Simulation summary

(1 0 1) CaPd₂Si₂ surface (I4/mmm) / DFT-r2SCAN / work function 2.89 eV
(1 0 0) Li₂CdGe surface (F-43m) / DFT-r2SCAN / work function 2.91 eV
(1 0 0) TaNiB₂ surface (Pnma), treated as non-magnetic / DFT-r2SCAN / work function 4.33 eV
(1 1 0) body-centered cubic Nb surface / DFT-r2SCAN / work function 4.58 eV; vs measured: work function = 4.63 eV ((110) face)
(1 1 4) ThPd₂Si₂ surface (I4/mmm) / DFT-PBEsol / work function 3.84 eV
(1 3 0) V₃CAs surface (Cmcm) / DFT-r2SCAN / work function 4.29 eV
(1 0 1) ZrCuGe surface (Pnma) / DFT-r2SCAN / work function 4.45 eV
(11-22) PrPd₆Si₄ surface (P-6m2) / DFT-r2SCAN / work function 3.90 eV